Computed values

Formula	Space group	System	observed	Functional	Remark	Result
NiPd2Sn4	#8	-4.5% biaxial strain in the (010) plane	-	DFT (PBEsol)	-	volume 18.6 Å3/atom
La6C2SnSb	#225	-	-	HSE03	-	Hill-averaged Poisson ratio 0.225; polycrystalline longitudinal sound velocity 4.426 km s⁻¹; polycrystalline transverse sound velocity 2.638 km s⁻¹; Debye temperature derived from elastic moduli 285.9 K
InGaS3	Cmc21	+2.4% biaxial strain in the (010) plane	unstrained InGaS3 (P61): band gap 2.73 eV (imaging spectroscopic ellipsometry)	DD-RSH-CAM	-	calculated direct gap E_g,dir 2.847 eV
MgAg2ZrSe4	#82	-	-	HSE12s	-	Debye temperature derived from elastic moduli 166.9 K
FeRh5Ni2	I4/mmm	-	-	r2SCAN meta-GGA	-	density ρ 11.02 g/cm3; avg. NN distance r_NN 2.599 Å; lattice parameter a 3.750 Å; lattice constant c 14.74 Å; average of the 12 shortest interatomic distances from the Fe site 2.664 Å
ZrTa2Mo2C5	#12	+1% biaxial strain in the (100) plane	-	DFT (PBEsol)	-	mean density of states in a window of roughly ±0.2 eV centred on E_F 0.257 states/eV per atom; total energy per atom referenced to zero strain 3.825 meV/atom; mean in-plane stress σ_∥ (positive = tensile) 5.729 GPa
BaSn7P10	#1	-	-	PET-MAD-S 1.6+D3(BJ) (machine-learned potential)	-	formation energy -0.16 eV/atom
B5PBi2Sb2	#119	-	-	HSE06 hybrid DFT	doubtful	calculated band gap 0.29 eV
HoAs2O4Cl	#123	-	-	SevenNet-0 (machine-learned potential)	without LO-TO splitting	top zone-centre optical mode 580 1/cm
demicheleite-(Br) (BiSBr)	-	-	-	r2SCAN+D4	-	electron band mass 0.43 mₑ
Nb2Mo2CN3	#156	+2.4% uniaxial strain along [0001]	-	MACE-MPA-0 (machine-learned potential)	-	volume 10.8 Å3/atom
La2DyAg	#139	-	-	r2SCAN meta-GGA	-	formation energy -0.11 eV/atom
Zr2VMnGe2	P-4m2	-	-	r2SCAN meta-GGA	doubtful; without LO-TO splitting	top zone-centre optical mode 293 1/cm
CaMn2NbO6	#1	-	-	DFT (PBEsol)	without LO-TO splitting	top zone-centre optical mode 676 1/cm
PbGeTeO6	#188	-	-	DFT (PBEsol)	-	hole effective mass (harmonic mean over directions) 0.726 mₑ; Voigt–Reuss–Hill shear modulus 44.96 GPa; Hill-averaged Young's modulus 118.9 GPa; C11 231.2 GPa; C12 120.1 GPa
SrAu2Al2	P4/nmm	-	-	WC	-	volume 21.0 Å3/atom
Sc6Co2Ru3	#71	-	-	r2SCAN meta-GGA	-	volume 17.1 Å3/atom
Ni2CrAl3O8	R-3m	-	-	DFT (PBEsol)	-	volume 9.5 Å3/atom
KGaGeO4	#82	-3% uniaxial strain along [110], other dimensions held	-	DFT (PBEsol)	-	total energy per atom referenced to zero strain 4.594 meV/atom; uniaxial tensile stress (negative in compression) -2.742 GPa
ZrCuAl	#74	on the lattice of TiCuAl	-	HSE12s	-	calculated band gap 0.00 eV
Se2S	#4	-	-	HSE06+D3	-	calculated direct gap E_g,dir 2.630 eV; hole effective mass (harmonic mean over directions) 1.172 mₑ
NbW4CrN6	#187	spins ferromagnetic	-	SCAN	doubtful: it includes the strain energy of another functional's geometry	formation energy -0.36 eV/atom
Hf2Si	#189	-	-	DFT (PBEsol)	-	compression modulus 147 GPa
BiInO3	Pna21	+1.6% uniaxial strain along [010]	-	DFT (PBEsol)	-	electron band mass 0.95 mₑ
Hg2GeTe4	#82	-	band gap 0.4 eV (polycrystal, Goldsmid-Sharp estimate from the measured Seebeck maximum)	r2SCAN meta-GGA	-	calculated band gap 0.43 eV
Cs2TlCl5	#107	+1.5% uniaxial strain along [110]	unstrained Cs2TlCl5 (Pnma): volume 32.49 Å³/atom (diffraction)	DFT-LDA	-	volume 32.2 Å3/atom
4H-SnS2	P63mc	-2% uniaxial strain along [11-20]	unstrained SnS2 (CdI2 type (C6), P-3m1): smallest direct gap 2.88 eV (direct transition, optical absorption)	HSE06+D3	-	calculated direct gap E_g,dir 2.540 eV; optical transition energy (median) 6.819 eV; total energy per atom referenced to zero strain 3.852 meV/atom; uniaxial tensile stress (negative in compression) -2.624 GPa
C10H10Au2Cl2N2Se2	#2	-	-	HSE06+D3	-	density ρ 3.286 g/cm3; avg. NN distance r_NN 1.306 Å; lattice parameter a 8.968 Å; unit-cell edge length b 9.401 Å; lattice constant c 10.02 Å; average of the 2 shortest interatomic distances from the Se site 1.859 Å
Cu2ZnTiS2Se2	#42	-	-	HSE06 hybrid DFT	-	volume 20.7 Å3/atom
CsYO2	#194	at 10 GPa	-	r2SCAN meta-GGA	-	volume 16.9 Å3/atom
CaNb2Se6	C2/m	-	-	MS-B86bl	-	formation energy -0.79 eV/atom
In2AlN3	#156	+0.5% uniaxial strain along [0001]	-	PET-MAD-S 1.6 (machine-learned potential)	-	volume 13.8 Å3/atom